DFT results

PET-OMat-S (machine-learned potential) gives B2 ZrRu (pressurized to 6 GPa) an atomic volume of 17 Å³/atom. Measurements on ZrRu (Pm-3m) at ambient pressure find a volume of 17.21 Å³/atom (diffraction).
PET-OMat-S (machine-learned potential) predicts that cubic BAs (biaxially strained by +1% in the (001) plane) has an atomic volume of 14 Å³/atom. Experimentally, unstrained BAs (F-43m) has a volume of 13.63 Å³/atom (diffraction).